First-principles data

At the DFT (r2SCAN) level, ZrV3P2 (Pmn21) (no spin) shows a density of 6.07 g/cm³, a cohesive energy of 5.42 eV/atom and a states at Fermi level of 0.67 per eV per atom.
According to DFT-PBE, NaCr2F6 (P-31c) has a volume of 12.3 Å³/atom.
According to DFT (r2SCAN), CaIr2H4 (I4_1/a) has a net moment of 0.00 μB/atom.
At the DFT (r2SCAN) level, Mg2Ir2Sn (P4/mbm) shows an energy of formation of -0.21 eV/atom.
According to DFT-PBE, KLiSe (P4/nmm) has a volume of 24.9 Å³/atom. In the lab, it shows a volume of 24.62 Å³/atom (diffraction).
According to DFT (r2SCAN), Mn (Cmcm) has a density of 6.21 g/cm³, a cohesive energy of 3.23 eV/atom and a states at Fermi level of 0.723 per eV per atom. Experiment gives Mn (I-43m) a cohesive energy of 2.98 eV per atom (sublimation energy). Experiment gives Mn (bcc) a density of 7.4 g/cm³.
At the r2SCAN+rVV10 level, BaZn2Sb2 (Pnma) shows an energy of formation of -0.67 eV/atom.
At the DFT (r2SCAN) level, NiPd2Zn (I4/mmm) shows an energy of formation of -0.28 eV/atom.
According to hybrid DFT (HSE06), Rb2LiInF6 (Fm-3m) has an energy of formation of -2.86 eV/atom.
According to DFT-PBE, SrAu3Si (I4mm) (no spin) has a volume of 21.9 Å³/atom.
According to DFT-PBE, TbOBr (P4/nmm) has a volume of 23.5 Å³/atom.
According to DFT (r2SCAN), Li2NiSi3 (P6_3/mmc) has a net moment of 0.00 μB/atom.
According to r2SCAN+rVV10, Na2CoSe2 (Ibam) has a density of 3.89 g/cm³, an energy above competing phases of -2 meV/atom and a cohesive energy of 3.42 eV/atom.
According to DFT (r2SCAN), ordered LiBa2.5Ca0.5N (Amm2) has a density of 3.30 g/cm³, an energy above competing phases of 34 meV/atom, a cohesive energy of 2.89 eV/atom and a states at Fermi level of 0.65 per eV per atom.
At the DFT (r2SCAN) level, AlRhS3 (R3c) shows a net moment of 0.00 μB/atom.
According to DFT-PBE, YCu5S4 (P2/m) has a density of 5.15 g/cm³, an energy above competing phases of 23 meV/atom and a cohesive energy of 4.03 eV/atom.
At the DFT (r2SCAN) level, Li4PdPt4O12 (C2/c) shows an energy of formation of -1.11 eV/atom.
According to DFT (r2SCAN), Mg2Ru3IrSi2 (P-4m2) has a volume of 13.2 Å³/atom.
At the r2SCAN+D4 level, AuSBr (P2_1/c) shows a calculated excess of a free layer's least direct gap over its band gap of 0.00 eV, a depth of a free layer's highest filled level below the vacuum's of 7.20 eV, a step in the vacuum level across a free layer of 0.00 eV, a calculated excess of a free layer's band gap over the crystal's of -0.01 eV and a net moment of a free layer of 0 μB per nm².
According to DFT-PBE, Y3Zr2Si3 (P6_3/mcm) has a density of 5.00 g/cm³, an energy above competing phases of 47 meV/atom, a cohesive energy of 5.56 eV/atom and a states at Fermi level of 0.96 per eV per atom.
At the the Bethe-Salpeter equation (on r2SCAN's bands) level, LuZrNS2 (P21/c) shows a binding energy of the lowest singlet exciton by the Bethe-Salpeter equation of 0.179 eV and a height of the first bright exciton above the lowest singlet of 28 meV.
According to DFT-PBE, ScRhP (Pnma) has a volume of 15.3 Å³/atom.
According to DFT (r2SCAN), Ca3As2 (P-3m1) has a density of 3.16 g/cm³ and a cohesive energy of 3.76 eV/atom. Measurements on Ca3As2 (phase not stated) find a density of 3.031 g/cm³ (298 K).
According to r2SCAN+rVV10, Mn2SbI (P-6m2) has a largest atomic moment of 4.27 μB, a magnetisation of 0.00 T and a lead of parallel spins over the best other order of -140.3 meV per magnetic atom.